Simulation summary

- rhombohedral In2Sc5N7 (#166): PET-OMat-S (machine-learned potential) incompressibility 182 GPa
- platinum: vdW-DF-cx incompressibility 278 GPa; vs lab value: bulk modulus = 278 GPa (compressibility)
- galena (PbS) (Fm-3m), started as R3m: DFT (PBEsol) incompressibility 60 GPa; vs lab value: bulk modulus = 52.9 GPa
- B2 CoAl (Pm-3m), on the lattice of CoFe: DFT (PBEsol) (remark: doubtful) incompressibility 216 GPa; vs lab value: unstrained CoAl (CsCl type, Pm-3m): bulk modulus = 162 GPa